* SrCd2O3(103) (Immm, #71): r²SCAN (remark: may be polar) specific surface energy 0.99 J m-2
* Cu4TiS4 (I-42m): HSE06 calculated Eg (direct) 2.79 eV, crystallographic density Dx 4.48 g/cm³, formation energy ΔEcp relative to the most competing phases -63 meV atom⁻¹
* Tm3Sc2Al3O12 garnet: r²SCAN crystallographic density Dx 6.34 g/cm³, formation energy ΔEcp relative to the most competing phases 2 meV atom⁻¹
* Ba3Sr4O7 (R-3m): HSE06 calculated Eg (direct) 4.05 eV, calculated band gap including spin-orbit coupling 3.99 eV
* monoclinic CuO (C2/c, #15): r2SCAN+U K0 112 GPa
* Cs2Te3 (Cmc21): strained cells' stresses (r2SCAN+rVV10) longitudinal modulus CL as entered in AMSET 24 GPa
* RhBO3 (R-3c): PBE0 calculated bandgap 3.98 eV
* Sc3IrZn2 (P-3m1): r²SCAN total magnetic moment per atom 0.00 μ_B/atom
* Sr3CaHf4O12 (Pm): r2SCAN with the gap of HSE06, with independent particles largest principal refractive index in the long-wavelength limit 1.96, single-oscillator energy E0 10.4 eV
* Zn2Fe3CrO8 (R-3m, #166): r2SCAN+U highest magnetic moment on any atom 4.01 μB, volume magnetization μ0M 0.94 T, E(lowest non-FM order) − E(FM) -28 meV per magnetic atom
* clathrate-I Na4Si23(211): r²SCAN specific surface energy 0.85 J m-2
* CrSb2S4Br (C2/m, #12): r²SCAN K0 29 GPa
* Sr4Fe4O11 (Cmmm, #65): r²SCAN highest magnetic moment on any atom 3.68 μB, volume magnetization μ0M 0.00 T, E(lowest non-FM order) − E(FM) -166 meV per magnetic atom; vs experimental value: ordered moment 3.55 μB (orthorhombic oxygen-vacancy-ordered perovskite, powder, for Fe, neutron diffraction)
* Ag2CuP4O12 (C2/c, #15): r2SCAN+U formation energy -1.93 eV per atom
* Ga2GeS (I-42d, #122): HSE06 HSE06 Fermi surface complexity factor for electrons 0.9, minimum eigenvalue of the electron effective mass tensor at the HSE06 level 0.10 m_0, HSE06 conduction-band effective mass in the heavy-mass direction 0.11 m_0, minimum same-k energy spacing from the lowest conduction band to the next near the conduction band minimum in HSE06 0.59 eV, assured electron complexity factor (HSE06) 0.9, assured conduction-band density of states effective mass at the HSE06 level 0.10 m_0
* GaAl4Sb5 (I-4): r2SCAN+rVV10 crystallographic density Dx 4.50 g/cm³, formation energy ΔEcp relative to the most competing phases 2 meV atom⁻¹, E_coh 3.43 eV per atom
* RhSbSe (P2_13, #198): HSE06, with r2SCAN's spin-orbit correction calculated photodiode band gap 1.16 eV
* HfZr2C2 (C2/m), temperature: 300: PET-OMAD, anharmonic (SCPH), on a structure that the potential relaxed and DFT didn't minimum static SCPH frequency in the supercell at 300 K with a machine-learning interatomic potential 64 cm-1, SCPH static frequency of the lowest cell-doubling phonon at 300 K with an MLIP 70 cm-1, anharmonicity score σ^A with quantum zero-point fluctuations at 300 K from SCPH using an MLIP 0.15, vibrational contribution to the free energy at 300 K by SCPH with a machine-learned force field (MLFF) 28.2 meV atom⁻¹, temperature above which the structure is dynamically stable by SCPH with a machine-learning interatomic potential 0.0 K, anharmonicity measure σ^A at 300 K without zero-point motion (SCPH, machine-learned potential) 0.14
* Gd3AlO6 (Cmc2_1, #36): HSE06 highest zone-centre vibrational wavenumber from HSE06, excluding the LO shift 746 cm-1
* CsBaBi2 (P4/mmm, #123): r²SCAN formation energy -0.79 eV per atom
* K2HgSnSe4 (I-42m, #121): HSE06 calculated Eg (direct) 2.45 eV, crystallographic density Dx 5.00 g/cm³, formation energy ΔEcp relative to the most competing phases 3 meV atom⁻¹; vs experimental value: K2HgSnSe4 (tetragonal): density 5.256 g/cm³ (calculated from X-ray cell)
* HgGa2Se2 (R-3m, #166): r2SCAN+D4 shear modulus 13 GPa, E-modulus 33 GPa
* Ag3TaSe4(100) (P-43m, #215): r2SCAN+rVV10 (remark: may be polar) specific surface energy 0.56 J m-2
* Cr2F5 (C2/c): r2SCAN+rVV10 formation energy -2.94 eV per atom
* LiLa4NiO8 (Cmmm): r2SCAN+U highest magnetic moment on any atom 0.89 μB, volume magnetization μ0M 0.00 T, E(lowest non-FM order) − E(FM) -1 meV per magnetic atom
* BaNi2Si2(105) (I4/mmm, #139), NSP calculation: r²SCAN workfunction 2.87 eV
* B20 RuGe (P213): r²SCAN high-frequency dielectric constant ε∞ (r2SCAN) 42.95
* FeIr8 (I4/mmm, #139): r²SCAN calculated bandgap 0.00 eV
* KInTe2 (I4/mcm, #140): perturbation theory (r2SCAN) high-frequency dielectric constant ε∞ used in the AMSET calculation 6.8
* NaInCl3 (R3, #146): HSE06 calculated bandgap 3.46 eV
* Sc3PbO (Pm-3m, #221): r2SCAN+rVV10 volume per atom 17.6 Å3/atom
* Na8Ag3 (R-3m, #166): r2SCAN+rVV10 total magnetic moment per atom 0.00 μ_B/atom